Calculated properties

formula & symmetry & system & functional & remark & result & measured \\
\hline
Zr$_{3}$NbC$_{4}$ & C2/m, no. 12 & - & DFT (PBEsol) & - & net magnetization 0.0 Bohr magnetons per atom & - \\
tribarium silicate (Ba$_{3}$SiO$_{5}$) & I4/mcm, no. 140 & - & DFT (r2SCAN) & - & high-frequency dielectric constant ε$_{∞}$ (r2SCAN) 3.55 & - \\
(1 0 0)-oriented antiperovskite TlTi3N surface & - & - & PET-MAD, on structures that it relaxed and DFT didn't & on the Ti2N side of (100), O next to Ti, H to N and Ti & dissociation barrier of adsorbed H$_{2}$O (MLIP, on MLIP-relaxed structures) 0.34 eV; H$_{2}$O dissociation TS energy from a machine-learning potential on structures it optimized -0.413 eV & - \\
orthorhombic CaZrO3 & Pnma & - & DFT (r2SCAN) & - & static dielectric constant κ 38 & static permittivity 28 (perovskite, ceramic) \\
Ba$_{2}$V$_{3}$O$_{9}$ & P2$_{1}$, no. 4 & - & r²SCAN+U+rVV10 & - & net magnetization 0.0 Bohr magnetons per atom & - \\
Pb$_{15}$ZnTe$_{16}$ & Im-3m, no. 229 & - & HSEsol & - & formation energy -0.4 eV per atom & - \\
Y4C5 & Pbam & - & DFT (r2SCAN) & - & elongation of the equilibrium crystal shape 1.15; flatness of the crystal's equilibrium form 1.306; Wulff area fraction of the main facet family 41 %; Wulff-shape surface energy Σγ_hkl A$_{hkl}$/ΣA_hkl 1.20 J/m^2; formation energy of a 5 nm nanoparticle -0.311 eV per atom; Wulff shape sphericity Ψ 0.90 & - \\
LaNi$_{2}$Ga$_{3}$ & P6/mmm, no. 191 & (10-10) slab, nonmagnetic calculation & DFT (r2SCAN) & - & surface energy per unit area 1.1 J/m^2 & - \\
Zr2Mo3Co & P63/mmc & - & DFT (r2SCAN) & - & shear modulus G 52 GPa; elastic modulus (E) 142 GPa & - \\
Ag$_{3}$Sn$_{4}$Se$_{8}$ & C2/m, no. 12 & - & DFT (r2SCAN) & - & shear modulus G 23 GPa; elastic modulus (E) 61 GPa & - \\
thallic sulfide (Tl$_{2}$S$_{3}$) & R-3m, no. 166 & - & r²SCAN+rVV10 & - & formation energy -0.1 eV per atom & - \\
Y$_{2}$SiTe & I4$_{1}$/amd, no. 141 & neutral vacancy on the tellurium sublattice (VTe) & DFT (r2SCAN) & - & net magnetic moment of the vacancy supercell relative to the pristine supercell 0.00 μB & - \\
InAlBi$_{2}$ & I-42d, no. 122 & (110) slab & DFT (r2SCAN) & - & surface energy per unit area 0.4 J/m^2 & - \\
Sr$_{17}$Cu$_{18}$ZnP$_{18}$ & C2, no. 5 & (111) slab & DFT (r2SCAN) & - & surface energy per unit area 0.9 J/m^2 & - \\
tetragonal yttrium pyrogermanate & - & ion: Cu, by: interstitial, directions: 1 & r²SCAN (on a learned potential's structures, which DFT didn't relax again where its forces were small, with any size correction from that potential's own relaxations) & - & diffusion barrier of interstitial copper along the most favourable path 1.281 eV & - \\
Ra8HfTi7O24 & I4mm & - & hybrid DFT (HSE06) & - & calculated band-gap energy 3.3 eV & - \\
barium yttrium oxide (BaY$_{2}$O$_{4}$) & Pnma, no. 62 & site: Ba & an estimate of Ce³⁺'s light (r²SCAN+U ΔSCF and a learned potential's force constants) & - & estimated Stokes shift of the Ce³⁺ emission 0.23 eV; estimated spectral width of each of the two luminescence bands of trivalent cerium at 300 K 191 meV & - \\
α-lithium aluminum oxide & - & - & G₀W₀@r²SCAN & - & calculated E$_{g}$,dir − E$_{g}$ (G0W0, no excitonic effects) 0.11 eV & - \\
La3VO6 & Cmc21 & - & r²SCAN+U & - & mass density 5.85 g/cm³; decomposition energy ΔE$_{d}$ (compound minus competing phases) 64 meV/atom & - \\
Hf$_{3}$Nb$_{3}$Sn$_{2}$ & R32, no. 155 & - & DFT (r2SCAN) & - & mass density 10.87 g/cm³; decomposition energy ΔE$_{d}$ (compound minus competing phases) 71 meV/atom; cohesive energy E$_{c}$ 5.82 eV per atom; electronic DOS g(E$_{F}$) 1.26 per eV per atom & - \\
Sr$_{2}$GaSi & Amm2, no. 38 & (100) slab & RPBE & - & RPBE E$_{ad}$(CO) -1.32 eV & - \\
CoMnO$_{4}$ & Pmc2$_{1}$, no. 26 & - & r²SCAN+U+rVV10 & - & volume 10 Å³/atom & - \\
ScPt$_{2}$Cu & P4/mmm, no. 123 & (111) slab & DFT (r2SCAN) & - & H adsorption energy (r2SCAN) -0.61 eV & - \\
La$_{3}$BiO$_{6}$ & I2$_{1}$3, no. 199 & - & hybrid DFT (HSE06) & - & calculated minimum vertical gap between the valence and conduction bands 3.88 eV & - \\